{"formula": "AuLiZn2", "sg": "Fm-3m", "case": "on the lattice of AuScZn2", "xc": "DFT-PBEsol", "mean density of states in a window of roughly ±0.2 eV centred on E_F [states/eV per atom]": 0.278, "mean magnitude of the group velocity on the Fermi surface [10⁵ m/s]": 11.84}
{"formula": "Fe2CrMoO8", "sg": "#12", "xc": "PBE+U", "maximum local spin moment [μB]": 3.750}
{"formula": "AuSn2Sb2", "sg": "#15", "xc": "DFT-r2SCAN", "remark": "doubtful: it includes the strain energy of another functional's geometry", "formation energy from the elements [eV per atom]": 0.07}
{"formula": "LiBiGe2O6", "sg": "#123", "case": "at 9 GPa", "xc": "DFT-r2SCAN", "minimum optical phonon frequency ω_min at the Γ point (imaginary modes negative) [cm-1]": -217.0}
{"formula": "LiMg14Ga", "sg": "#38", "xc": "DFT-PBEsol", "mass per unit volume [g/cc]": 1.999, "mean NN distance [angstrom]": 3.056, "lattice parameter a [angstrom]": 10.04, "lattice constant b [angstrom]": 6.324, "c lattice constant [angstrom]": 10.91, "Ga-site bond length averaged over the 12 nearest neighbours [angstrom]": 3.090}
{"formula": "EuLuCl6", "sg": "P-6", "xc": "DFT-PBE", "mean density of states in a window of roughly ±0.2 eV centred on E_F [states/eV per atom]": 0.905, "spin polarisation near the Fermi level [%]": 98.46, "maximum local spin moment [μB]": 6.296}
{"formula": "Ca3PI3", "sg": "#221", "xc": "PET-MAD-S 1.6 (machine-learned potential)", "formation energy from the elements [eV per atom]": -1.73}
{"formula": "NiPt", "sg": "P-6m2", "xc": "DFT-PBEsol", "mass per unit volume [g/cc]": 16.14, "mean NN distance [angstrom]": 2.605, "lattice parameter a [angstrom]": 2.682, "c lattice constant [angstrom]": 4.190, "Ni-site bond length averaged over the 12 nearest neighbours [angstrom]": 2.644}
{"formula": "BaEuZr2O6", "sg": "#123", "xc": "PBE+U", "formation energy from the elements [eV per atom]": -3.69}
{"formula": "cubic perovskite potassium nickel trifluoride", "sg": "#221", "case": "+2.4% uniaxial strain along [110], other dimensions held", "xc": "mBJ", "remark": "doubtful", "electron band mass [mₑ]": 3.04}
{"formula": "RhPt2Te6", "sg": "C2/m", "xc": "PET-OMAD-S (machine-learned potential)", "mean atomic volume [Å³ per atom]": 24.1}
{"formula": "GdBi2O4I", "sg": "P4/mmm", "case": "at 4 GPa", "xc": "DFT-PBEsol", "lattice parameter a [angstrom]": 3.882, "c lattice constant [angstrom]": 9.179, "mass per unit volume [g/cc]": 9.197, "mean NN distance [angstrom]": 2.401, "minimum first-shell coordination distance d_min of Gd [angstrom]": 2.382, "distance from Gd to its farthest first-shell neighbor [angstrom]": 2.382, "expt.": "GdBi2O4I (P4/mmm) at ambient pressure: a = 3.926, c = 9.578 Å (diffraction)"}
{"formula": "SnSb2Se2Te2", "case": "sheet", "xc": "DFT (LDA)", "lattice parameter a [angstrom]": 4.145, "mean NN distance [angstrom]": 2.902, "height difference Δz between the highest and lowest atoms [angstrom]": 10.46}
{"formula": "Fe4Co5Ni", "sg": "P4/mmm", "case": "+3% uniaxial strain along [100]", "xc": "PET-OMat-S (machine-learned potential)", "mean atomic volume [Å³ per atom]": 11.4}
{"formula": "AgInS2", "sg": "P3m1", "xc": "DFT-PBEsol", "remark": "doubtful", "mean magnitude of the group velocity on the Fermi surface [10⁵ m/s]": 2.339}
{"formula": "ZrNbC2", "sg": "#166", "xc": "DFT-r2SCAN", "remark": "without LO-TO splitting", "highest phonon wavenumber at q = 0 (without LO–TO splitting) [cm-1]": 682}
{"formula": "PbHg2ZnTe4", "sg": "#25", "xc": "DFT-HSE06", "theoretical energy gap [eV]": 0.65}
{"formula": "luzonite Ga0.75Al0.25As", "case": "-1.2% biaxial strain in the (001) plane", "xc": "HSE06+D3(BJ)-ATM", "theoretical lowest direct band-gap energy E_dir [eV]": 1.696, "expt.": "Ga0.75Al0.25As (alloy, F-43m): band gap = 1.81 eV (film, 300 K, direct, reflectivity)"}
{"formula": "In2VCS", "sg": "#187", "xc": "BLYP", "minimum optical phonon frequency ω_min at the Γ point (imaginary modes negative) [cm-1]": 37.53}
{"formula": "Bi2RuScO6", "sg": "#146", "xc": "MACE-MPA-0 (machine-learned potential)", "remark": "without LO-TO splitting", "highest phonon wavenumber at q = 0 (without LO–TO splitting) [cm-1]": 573}
{"formula": "LiPSe2", "sg": "#9", "xc": "PBE+D3", "hole eff. mass (directional harmonic avg.) [mₑ]": 0.574}
{"formula": "ordered In0.25Ga0.75N", "sg": "#186", "case": "+1.12% shear strain between [1-100] and [0001]", "xc": "PET-OMat-S (machine-learned potential)", "strain energy E_s [meV per atom]": 0.421, "shear stress τ [GPa]": 0.910}
{"formula": "Nb2CN", "sg": "#166", "xc": "DFT-PBE", "mean atomic volume [Å³ per atom]": 11.1}
{"formula": "wurtzite indium antimonide", "sg": "#186", "case": "-1.5% uniaxial strain along [1-100]", "xc": "DFT (LDA)", "remark": "doubtful: differences from other cells or methods may come from unequal k-meshes, smearings or other settings; without LO-TO splitting", "highest phonon wavenumber at q = 0 (without LO–TO splitting) [cm-1]": 189, "expt.": "unstrained InSb (zinc blende, F-43m): highest zone-centre phonon = 180 cm⁻¹ (Raman spectroscopy)"}
{"formula": "GeBiSbTe4", "case": "sheet, +1% biaxial strain in its plane", "xc": "DFT-PBEsol", "remark": "doubtful", "VBM depth below vacuum [eV]": 4.75}
{"formula": "B2NP", "sg": "R3m", "case": "-2% biaxial strain in the (0001) plane", "xc": "DFT-PBE", "lattice parameter a [angstrom]": 2.856, "c lattice constant [angstrom]": 14.54, "mass per unit volume [g/cc]": 3.230, "mean NN distance [angstrom]": 1.680, "minimum first-shell coordination distance d_min of N [angstrom]": 1.583, "distance from N to its farthest first-shell neighbor [angstrom]": 1.720}
{"formula": "Sc2SeTe2", "case": "sheet, +3% uniaxial strain in its plane, at right angles to a shortest lattice vector, other dimensions held", "xc": "optB88-vdW", "remark": "doubtful", "electron band mass [mₑ]": 0.60}
{"formula": "LiAgS2", "sg": "#58", "xc": "MACE-MPA-0 (machine-learned potential)", "formation energy from the elements [eV per atom]": -0.34}
{"formula": "lithium indium telluride", "sg": "#160", "xc": "DFT-HSE06", "theoretical lowest direct band-gap energy E_dir [eV]": 0.649, "expt.": "LiInTe2 (chalcopyrite, I-42d): band gap = 1.46 eV"}
{"formula": "ZnSnSe2", "sg": "#6", "xc": "MACE-MPA-0 (machine-learned potential)", "mean atomic volume [Å³ per atom]": 27.7}
{"formula": "Ge3Si3N8", "sg": "P-6", "case": "-1% biaxial strain in the (0001) plane", "xc": "PW91", "theoretical energy gap [eV]": 3.42}
{"formula": "Y2ScBN4", "sg": "#10", "xc": "DFT-r2SCAN", "mean atomic volume [Å³ per atom]": 12.3}